{"formula": "AsTe₂", "sg": "No. 12", "xc": "DFT (PBEsol)", "V/N [Å^3/atom]": 29}
{"formula": "double perovskite PtCoLa₂O₆", "xc": "PBEsol+SOC", "magnetic moment per atom [μB/atom]": 0.3}
{"formula": "Fe₄Mo", "sg": "No. 139", "xc": "WC", "remark": "doubtful: it includes the strain energy of another functional's geometry", "heat of formation [eV atom⁻¹]": 0.1}
{"formula": "Sn₂Zn₁₃Pt₂₀Mg₅", "sg": "No. 12", "case": "middle pair", "xc": "r2SCAN+D3(BJ)-ATM", "remark": "doubtful", "pair interaction energy E_int (negative values indicate attraction) [eV]": -0.009}
{"formula": "AuRh₄Ti₃", "sg": "No. 166", "xc": "r2SCAN+SOC", "density of states N(E) averaged over approximately EF ± 0.4 eV [states/eV per atom]": 0.712}
{"formula": "Ni₅PdPt₄(110) slab", "sg": "No. 123", "case": "7.6 Å film", "xc": "DFT (PBEsol)", "work function φ [eV]": 5.3}
{"formula": "zircon-type CrYO₄(110) slab", "case": "7.5 Å film", "xc": "r2SCAN meta-GGA", "specific surface energy [J/m^2]": 0.8}
{"formula": "Rh₂LaCa", "sg": "No. 123", "case": "neutral rhodium on the lanthanum site (Rh(La)), 32-atom cell", "xc": "HSE06 hybrid DFT", "density of states N(E) averaged over approximately EF ± 0.4 eV [states/eV per atom]": 0.387}
{"formula": "B₅P₂AsSb₂(11-20) slab", "sg": "No. 160", "case": "3.4 Å film", "xc": "DFT (PBEsol)", "ionization potential [eV]": 5.4}
{"formula": "NbSrO₃", "sg": "No. 166", "xc": "DFT (PBEsol)", "V/N [Å^3/atom]": 13, "expt.": "NbSrO3 (Pnma): volume = 13.07 Å³/atom (diffraction)"}
{"formula": "Sc4IrZn3", "sg": "P4/mmm", "case": "neutral Sc-on-Zn antisite (site 1 of 3), 32-atom cell", "xc": "HSE12", "density of states N(E) averaged over approximately EF ± 0.4 eV [states/eV per atom]": 0.458}
{"formula": "Al₂Co₃Ti", "sg": "No. 123", "xc": "DFT (PBEsol)", "V/N [Å^3/atom]": 12}
{"formula": "SnBeSb₂(110) slab", "sg": "No. 122", "case": "6.4 Å film", "xc": "r2SCAN meta-GGA", "work function φ [eV]": 4.9}
{"formula": "RuRb₂I₆(111) slab", "sg": "No. 225", "case": "19.1 Å film", "xc": "WC", "work function φ [eV]": 5.2}
{"formula": "ZnHgMgTe₃", "sg": "No. 8", "case": "copper replacing mercury (Cu(Hg)), 1 in 6", "xc": "r2SCAN meta-GGA", "a [Å]": 14.88, "cell parameter along the b axis [Å]": 4.446, "cell length c [Å]": 6.400, "mean dopant-site bond length (CN = 4) [Å]": 2.602, "change in average atomic volume [%]": -1.898}
{"formula": "W2RhAl5", "sg": "P4/mmm", "case": "neutral Al-on-Rh antisite, 32-atom cell, from the pure elements", "xc": "PET-OMAD-S (machine-learned potential)", "formation energy [eV]": -0.5}
{"formula": "PdHfSi", "sg": "No. 62", "xc": "r2SCAN meta-GGA", "V/N [Å^3/atom]": 16, "expt.": "volume = 16.05 Å³/atom (diffraction)"}
{"formula": "In₃Hf₅", "sg": "No. 123", "xc": "r2SCAN meta-GGA", "density of states N(E) averaged over approximately EF ± 0.2 eV [states/eV per atom]": 0.776}
{"formula": "Pb5SnS6", "sg": "P2/m", "case": "(110) surface, 10.8 Å film", "xc": "DFT (PBEsol)", "calculated energy band gap [eV]": 0.5}
{"formula": "Sn₂ZrO₆", "sg": "No. 162", "case": "neutral oxygen vacancy (V(O)), 27-atom cell", "xc": "r2SCAN meta-GGA", "calculated largest gap near EF [eV]": 2.331, "calculated energy gap between occupied and unoccupied states [eV]": 2.331}
{"formula": "NiPt₂Hf", "sg": "No. 123", "case": "tantalum replacing hafnium (Ta(Hf)), 1 in 8", "xc": "r2SCAN meta-GGA", "density of states N(E) averaged over approximately EF ± 0.4 eV [states/eV per atom]": 0.446}
{"formula": "SnSr₂S₃", "sg": "No. 15", "xc": "HSE06 hybrid DFT", "V/N [Å^3/atom]": 27}
{"formula": "Zn₂SrRb₂S₄", "sg": "No. 12", "xc": "evGW0@r2SCAN", "calculated energy band gap [eV]": 4.0}
{"formula": "Co2AlSi2", "sg": "C2/m", "xc": "DFT (PBEsol)", "V/N [Å^3/atom]": 12}